First-principles data

formula; space group; case; functional; volume [Å³ per atom]; measured
RbCO3; #167; -2.4% isotropic strain within the (11-20) plane; HSE06; 20.3; unstrained RbCO3 (P21/c): volume 15.37 Å³/atom (diffraction)
Al6N2P2SbAs; P1; -; PBEsol; 17.7; -